Simulation summary

Crystal	Space group	Theory	Volume per atom [Å³ per atom]	experiment
Be5Te4S	I-4m2, #119	r2SCAN+rVV10	20.6	-
CdZnSi2P4	I-4	r2SCANh	20.0	-
TiTeSe	P3m1	r2SCAN+rVV10	24.8	-
LiB3O5	P21, #4	r2SCAN meta-GGA	7.3	LiB3O5 (Pna21): volume = 8.95 Å³/atom (223 K, diffraction)
Si2C3H6	Fd-3m, #227	HSE06 hybrid DFT	16.8	-
Bi2ZrO4F2	P21/c, #14	HSE06 hybrid DFT	14.3	-
CuMgPtO4	P2/m, #10	r2SCAN+rVV10	10.4	-
Ti6Sn7O26	P21/c	r2SCAN meta-GGA	11.2	-